Calculated properties

At the GFN1-xTB (tight binding) level, Al3GaAs4 [Pm-3m] shows a bulk modulus of 85 GPa.
According to DFT (PBE), HgCdTe2 [#115] has a bulk modulus of 42 GPa.
At the PET-OMAD-S+D3(BJ) (machine-learned potential) level, BiSbSe2Te [#160] shows a bulk modulus of 48 GPa. Measurements on BiSbSe2Te (alloy, R-3m) find a bulk modulus of 46.5 GPa (high-pressure X-ray diffraction).
At the PET-OMAD-S (machine-learned potential) level, Zn3Hg3S4Se2 [#1] shows a bulk modulus of 63 GPa.
According to MACE-MPA-0+D3(BJ) (machine-learned potential), ZnCdAl4O8 [F-43m] has a bulk modulus of 188 GPa.
According to DFT (PBEsol), Sr2HfZrO6 [#123] has a bulk modulus of 170 GPa.
According to MACE-MPA-0 (machine-learned potential), In2Ga4N3As3 [P3m1] has a bulk modulus of 80 GPa.
At the DFT-LDA level, WMoTe4 [P-6m2] shows a bulk modulus of 46 GPa.
At the DFT (PBEsol) level, BaPbSn2O6 [#225] shows a bulk modulus of 157 GPa.
At the MACE-MPA-0 (machine-learned potential) level, KNiFeAs2 [#119] shows a bulk modulus of 42 GPa.
According to SevenNet-0 (machine-learned potential), Cd3SSeTe [#156] has a bulk modulus of 41 GPa.
According to MACE-MPA-0+D3(BJ) (machine-learned potential), Al4In2Ga2Te3Se5 [#6] has a bulk modulus of 27 GPa.
At the MACE-MPA-0 (machine-learned potential) level, Cd4TeSe3 [#215] shows a bulk modulus of 38 GPa.
At the MACE-MPA-0+D3(BJ) (machine-learned potential) level, Y6TaNbO14 [C2/m] shows a bulk modulus of 165 GPa.
At the SevenNet-0+D3(BJ) (machine-learned potential) level, Cu4InGa3O8 [P-3m1] shows a bulk modulus of 142 GPa.
At the MEAM (force field) level, B2 cobalt monoaluminide [#221] shows a bulk modulus of 163 GPa. In experiments on CoAl (Pm-3m), the bulk modulus is 162 GPa.